At the HSE12s level, a BaMg5Pt2(010) slab (Immm) (8.2 Å slab) shows a calculated band gap of 0.0 eV.

According to hybrid DFT (HSE06), Mg5PdCu4 (P4/mmm) has a calculated band gap of 0.0 eV.

At the hybrid DFT (HSE06) level, Pb2SeTe (I41/amd) shows a calculated band gap of 0.8 eV. Measurements on PbSe0.5Te0.5 (alloy, Fm-3m) find a band gap of 0.3 eV (300 K, optical gap).

At the rVV10 level, H2Cd2O3 (P-3m1) shows a calculated band gap of 0.5 eV.

At the hybrid DFT (HSE06) level, the (100) surface of CoPtPdNi (I-4m2) (3.8 Å film) shows a calculated band gap of 0.0 eV.

At the hybrid DFT (HSE06) level, a (010)-oriented film of CaMg2Cu2 (thickness: approx. 9 Å, indexing: ordered cell, substitution: Hg for outermost Mg) shows a calculated band gap of 0.0 eV.

At the vdW-DF-C09 level, the (10-10) surface of Ca2HfIr3 (P63/mmc) (4.9 Å film) shows a calculated band gap of 0.0 eV.

According to hybrid DFT (HSE06), a W4Mo(100) slab (I4/m) (7.0 Å slab) has a calculated band gap of 0.0 eV.

At the hybrid DFT (HSE06) level, the (001) surface of wolframite-type GaTaO4 (P2/c) (9.9 Å film) shows a calculated band gap of 4.6 eV. As measured, bulk GaTaO4 (P2/c) has a band gap of 4.61 eV (powder, diffuse reflectance).

According to DFT (r2SCAN), a CuAlF6(11-20) slab (R-3) (4.8 Å slab) has a calculated band gap of 1.1 eV.

According to r²SCAN0, Na2ZnSnSSe3 (Cm) has a calculated band gap of 2.3 eV.

At the hybrid DFT (HSE06) level, a VW2GeSi5(100) slab (Fmm2) (4.5 Å slab) shows a calculated band gap of 0.0 eV.